First-principles data

ISSb in Pnma, No. 62, Sᵢ[0], 24-atom supercell; PBE+D3(BJ); computed largest energy gap near the Fermi level 1.074 eV; computed gap between the highest occupied and lowest unoccupied levels 1.074 eV; vs measured: undoped ISSb (paraelectric, Pnma): optical gap = 1.95 eV (300 K, optical absorption edge)
AsNaZn in P4/nmm, No. 129, biaxially strained by +2.25% in the (001) plane; PBE0; computed largest energy gap near the Fermi level 1.883 eV; computed gap between the highest occupied and lowest unoccupied levels 1.883 eV
AlAsPY in Pmm2, No. 25, Si_Al, 10% Si doping; DFT-r2SCAN; computed largest energy gap near the Fermi level 0.724 eV; computed gap between the highest occupied and lowest unoccupied levels 0.000 eV
t-Se; r2SCAN+D3(BJ); computed largest energy gap near the Fermi level 0.658 eV; computed gap between the highest occupied and lowest unoccupied levels 0.658 eV; vs measured: band gap = 1.8 eV (grey (trigonal))
AsO₈PSc₂ in I4̄m2, No. 119, V_O[0] (next to 1 P), 48-atom supercell; DFT-HSE06; computed largest energy gap near the Fermi level 4.114 eV; computed gap between the highest occupied and lowest unoccupied levels 4.114 eV
cubic perovskite O₃SrTi, Fe_Ti, 1 of 8 replaced; DFT-HSE06 (remark: doubtful); computed largest energy gap near the Fermi level 1.493 eV; vs measured: undoped O3SrTi (Pm-3m): band gap = 3.2 eV (bulk)
Si₂Sr in Pnma, No. 62, V_Sr[0] (9-fold site), 24-atom supercell; DFT-HSE06; computed largest energy gap near the Fermi level 0.490 eV; computed gap between the highest occupied and lowest unoccupied levels 0.000 eV; vs measured: undoped Si2Sr (P4132): band gap = 0.04 eV (infrared optical conductivity)
Al4SiO8 in C2/m; DFT-PBE; computed largest energy gap near the Fermi level 4.477 eV; computed gap between the highest occupied and lowest unoccupied levels 4.477 eV; vs measured: Al4SiO8 (mullite, Pbam): band gap = 7.7 eV (single crystal, 2:1-mullite)